| Crystal | Space group | Case | expt. | Method | Volume [Å³ per atom] |
|---|---|---|---|---|---|
| LiCaCl3 | R3c | - | - | HSE | 23.7 |
| GaAl3P3As | P3m1 | - | - | r²SCAN | 21.1 |
| TiZr3 | Pmm2 | - | - | PET-OMAD-S (machine-learned potential) | 21.1 |
| cubic MgTaRuIr | F4̄3m, #216 | - | - | r²SCAN | 15.2 |
| monoclinic ordered BeSnP₀.₅As₁.₅ | C2, #5 | under biaxial strain of +3% in the (001) plane | - | rMS-RPBEl | 22.9 |
| tetragonal ZrTi₂Ru₃ | P4/mmm, #123 | - | - | AM05 | 15.1 |
| monoclinic ordered In₀.₅Ga₀.₂₅Al₀.₂₅P₀.₇₅Sb₀.₂₅ | Cm, #8 | - | - | PET-OMAD-S (machine-learned potential) | 24.7 |
| hexagonal Al₂InP₃ | P6₃22, #182 | - | - | GGA-PBEsol | 17.6 |
| rhombohedral ordered Ga₀.₄Al₀.₂In₀.₄Sb | R3m, #160 | - | - | HISS | 30.8 |
| γ′-GaSe | - | under biaxial strain of -3% in the (0001) plane | unstrained GaSe (P63/mmc): volume 24.13 Å³/atom (diffraction) | rev-vdW-DF2 | 23.9 |
| Sr2CdPbS4 | P2/m | - | - | PET-OMAD-S (machine-learned potential) | 24.7 |
| SnSiO4 | Cmmm | +1% uniaxial strain along [001] | - | GGA-PBEsol | 10.0 |
| rhombohedral ordered IrBiSe₀.₇₅S₀.₂₅ | R3, #146 | - | - | SCAN+rVV10 | 20.2 |
| B1 NaCl | - | - | volume 21.99 Å³/atom (293 K, diffraction) | r²SCAN | 21.8 |
| ScNiC2 | P4/nmm | - | - | GGA-PBEsol | 10.0 |
| orthorhombic Hf₃V₂In | Cmmm, #65 | - | - | HISS | 20.0 |
| monoclinic ordered Cd₀.₄Hg₀.₄Zn₀.₂Se | Cm, #8 | - | - | r²SCAN | 27.8 |
| RbMgSbI6 | P312 | at 8 GPa | - | vdW-DF-C09 | 33.4 |
| monoclinic AsTe₂ | C2/m, #12 | - | - | PET-OMAD-S+D3(BJ) (machine-learned potential) | 26.9 |
| tetragonal Nb₃Pd₂ | I4/mmm, #139 | under biaxial strain of -3% in the (001) plane | - | r²SCAN | 15.9 |
| orthorhombic WPt | Pmma, #51 | - | - | mBEEF | 14.7 |
| tetragonal TaIr₂Cu | I4/mmm, #139 | under biaxial strain of -1.6% in the (001) plane | - | HSE | 14.3 |
| monoclinic Bi₂S₃ | P2₁/c, #14 | - | Bi2S3 (Pnma): volume 25.36 Å³/atom (diffraction) | PET-OMat-S+D3(BJ) (machine-learned potential) | 24.7 |
| tetragonal CsRbGeCl₄ | I4mm, #107 | ε_[110] = +2%, uniaxial | - | HSE | 33.9 |